Calculated properties

- orthorhombic CaNb$_2$O$_6$ (Pbcn): r2SCAN volume 13 Å³/atom; vs expt.: volume = 12.41 Å³/atom (diffraction)
- monoclinic LiV$_3$O$_8$ (P2$_1$/m): LDA volume 11 Å³/atom; vs expt.: volume = 11.48 Å³/atom (diffraction)
- orthorhombic LiCuVO$_4$ (Imma): HSE06+D3 volume 10 Å³/atom; vs expt.: volume = 10.26 Å³/atom (diffraction)
- Ni3Sn-type LaAl$_3$: PBE volume 22 Å³/atom